Simulation summary

HISS predicts that BaPbTe$_2$ (R$\bar{3}$m) (on the lattice of SrPbTe2) has a calculated direct band gap of 2.405 eV.
PET-OMAD-S (machine-learned potential) predicts that CaAuAs (P63mc) has a min. optical phonon freq. at Γ (imag. as negative) of 13.08 cm-1.
PBEsol+SOC predicts that TaTiSiC$_3$ (P3m1) has a mean density of states in a window of roughly ±0.2 eV centred on E$_F$ of 0.477 states/eV per atom.
HSE06+D3(BJ) gives ZrHf$_2$SSe$_5$ (P3m1) (on the lattice of ZrPt2SSe5) a calculated band gap of 0.00 eV.
PBEsol predicts that Hf$_2$TiZr$_6$Ag$_3$ (Cmmm) (+1.5% biaxial strain in the (001) plane) has a mean density of states in a window of roughly ±0.4 eV centred on E$_F$ of 0.858 states/eV per atom, an E$_{strained}$ − E$_{unstrained}$ of 3.104 meV per atom and a mean biaxial stress (tension positive) of 1.425 GPa.
HSE06 gives Ta$_5$Mo$_2$ (I4/mmm) a calculated band gap of 0.00 eV.
r2SCAN predicts that Al$_4$NP$_3$ (P3m1) has an E$_{form}$ of -0.71 eV per atom.
r2SCAN gives Hf2ScN (P63/mmc) (remark: without LO-TO splitting) a highest optical phonon frequency at Γ of 477 cm-1.
HSE06 gives Cd2HgSTe2 (Imm2) a calculated direct band gap of 0.886 eV.
r2SCAN gives CrFeIr$_2$ (I$\bar{4}$m2) a magnetization M of 1.21 μB per atom.
r²SCAN+D3(BJ)-ATM predicts that Sb$_2$O$_5$ (C2/c) has a mean atomic volume of 11.4 Å³ per atom. As measured, it has a volume of 11.37 Å³/atom (diffraction).
r²SCAN+rVV10 predicts that HfGeSe (P4/nmm) has an E$_{form}$ of -1.08 eV per atom.
HSE03 gives Ta$_3$InC (Cmcm) a calculated band gap of 0.00 eV.
TASK gives NaLiBe$_2$Bi$_2$ (P$\bar{3}$m1) a hole effective mass m$_h$* harmonically averaged over directions of 0.222 m0.
r²SCAN+SOC gives Sc$_2$NS (R3m) an E$_{form}$ of -2.08 eV per atom.
HSE06 predicts that MgYPdAu (F$\bar{4}$3m) has a calculated band gap of 0.00 eV.